Calculated properties

ZrSnSSe3 (space group P3m1), at 2 GPa by LDA => calculated band gap 0.00 eV
FePt2Ni (space group P4/mmm), -1.5% uniaxial strain along [001] by LDA => net moment 1.14 μB/atom
BaNbNO2 (space group P4mm) by PET-OMAD-S (machine-learned potential) => volume 14.2 Å³/atom
Ca3GaO (space group Pm-3m), -1.6% biaxial strain in the (001) plane by r2SCAN => shortest distance from Ga to its first shell of neighbours 3.322 Å
TiGaSb (space group P4/nmm) by HSE06 => volume 19.1 Å³/atom
ZrMoSe2Te2 (space group P2/m) by PBEsol+DMFT => largest lasting moment of a d shell in the paramagnet 0.709 μB, largest instantaneous moment of a d shell 1.968 μB, mass enhancement of the quasiparticles 1.487
In2AlSb3 (space group Cmc21) by optB88-vdW => calculated band gap 0.20 eV
TlIO3 (space group R3m) by r2SCAN => volume 18.3 Å³/atom
ordered Hf0.5Ti0.5GeO4 (space group Cmm2) by r2SCAN => density 6.657 g/cm³, mean distance to the nearest neighbour 1.917 Å, lattice constant a 6.396 Å, lattice constant b 6.478 Å, lattice constant c 6.016 Å, mean distance from the Ge site to its 6 nearest neighbours 1.911 Å
CaCdV2O7 (space group C2) by HSE06 => calculated band gap 4.43 eV
ordered Cd0.2Hg0.8Se0.2Te0.8 (space group R3m) by PBEsol => shear modulus (Hill average) 13.84 GPa, Young's modulus (Hill average) 37.52 GPa, elastic constant C11 65.97 GPa, elastic constant C12 33.88 GPa, elastic constant C13 29.46 GPa, elastic constant C33 70.56 GPa
HgTl2PbCl4 (space group C2/m) by LDA => calculated smallest direct gap 2.314 eV
CsAuTe2Se (space group C2/c) by PBEsol => energy of formation -0.41 eV/atom
Cu2HfSe3 (space group P21/m) by r2SCAN => hole mass (harmonic mean over directions) 0.414 m_e
VS2 (space group R-3m), on the lattice of TaS2 by r²SCAN+rVV10 (remark: without LO-TO splitting) => top optical phonon 357 cm-1; vs measured: unstrained VS2 (P-3m1): highest zone-centre phonon = 390 cm⁻¹ (powder, 5 K, far-infrared absorption in a CsI pellet)
Pd3Ge2 (space group P-3m1) by HSE06 => lowest optical phonon at the zone centre (negative if imaginary) 65.40 cm⁻¹